First-principles data

DFT (PBEsol) predicts that LuZnSn<sub>2</sub> (space group P4/nmm) has a calculated bandgap of 0.00 eV.

r2SCAN+D3(BJ) predicts that C4N5S3 (space group P-1) (at 2 GPa) has an atomic volume of 12.4 Å3/atom. When C4N5S3 (P-1) at ambient pressure is measured, the volume is 13.91 Å³/atom (293 K, diffraction).